{"compound": "Ba₂BiTaO₆", "space_group": "R-3, rhombohedral", "system": "pressure: 3 GPa", "method": "DFT-PBEsol", "computed smallest direct gap [eV]": 2.404, "experimental value": "Ba2BiTaO6 (R-3): band gap = 3.2 eV (film, 40 nm, optical absorption)"}
{"compound": "TiNiSi₂", "space_group": "Cmcm, orthorhombic", "method": "DFT (r2SCAN)", "energy of formation [eV per atom]": -0.57}
{"compound": "C₁₃H₁₂N₂O₂", "space_group": "P-1, triclinic", "system": "pressure: 3 GPa", "method": "HSE06+D3(BJ)", "lowest optical phonon at the zone centre (negative if imaginary) [cm⁻¹]": 66.25}
{"compound": "Fe2TlTe3", "space_group": "Cmcm", "system": "spins 90° spiral", "method": "DFT-PBEsol", "net moment [μB per atom]": 0.00}
{"compound": "WAs", "space_group": "Pnma, orthorhombic", "method": "rev-vdW-DF2", "reflectance at 589 nm [%]": 51.64, "refractive index at 589 nm": 3.527, "extinction coefficient at 589 nm": 2.946, "refractive index at 193 nm": 2.305, "extinction coefficient at 193 nm": 3.027}
{"compound": "Ta2Nb5", "space_group": "I4/mmm", "method": "DFT-PBEsol", "volume [Å³ per atom]": 17.5}
{"compound": "Nb2Ru7", "space_group": "C2/m", "method": "DFT (r2SCAN)", "volume [Å³ per atom]": 14.9}
{"compound": "PbBi₂Ta₂O₉", "space_group": "I4/mmm, tetragonal", "method": "WC", "remark": "doubtful: it includes the strain energy of another functional's geometry", "energy of formation [eV per atom]": -2.10}
{"compound": "ZrMn6GaPb5", "space_group": "P-6m2", "method": "hybrid DFT (HSE06)", "remark": "not the ground state", "computed band gap [eV]": 0.00}
{"compound": "HfMo₃Se₂Te₆", "space_group": "P3m1, trigonal", "system": "under uniaxial strain of +2.4% in the [0001] direction", "method": "v2-sregTM", "remark": "doubtful: the run may have ended in a false, metastable or unconverged electronic or spin state", "density of states within about 0.4 eV of the Fermi level [states/eV per atom]": 0.282}
{"compound": "Ta₂MoS₂Se₄", "space_group": "P3m1, trigonal", "method": "HSE06+D3(BJ)", "remark": "doubtful: it includes the strain energy of another functional's geometry", "energy of formation [eV per atom]": -0.89}
{"compound": "Fe8Mn3Pt2Ni3", "space_group": "Amm2", "method": "SevenNet-0 (machine-learned potential)", "remark": "doubtful: it relaxed to a cell whose proportions differ from the given one's by over 8%", "bulk modulus [GPa]": 142}
{"compound": "MgPb4SSe4", "space_group": "I4/m", "system": "at 1.5 GPa", "method": "AM05", "hole mass (harmonic mean over directions) [m_e]": 0.194}
{"compound": "VMoSiGe₃", "space_group": "Cm, monoclinic", "method": "MACE-MPA-0 (machine-learned potential)", "energy of formation [eV per atom]": -0.21}
{"compound": "NbMoCo", "space_group": "Cm", "system": "at 5 GPa", "method": "hybrid DFT (HSE06)", "density of states within about 0.4 eV of the Fermi level [states/eV per atom]": 0.619}
{"compound": "La₂ScInO₆", "space_group": "P2₁/c, monoclinic", "system": "pressure: 9 GPa", "method": "DFT (LDA)", "computed band gap [eV]": 3.89}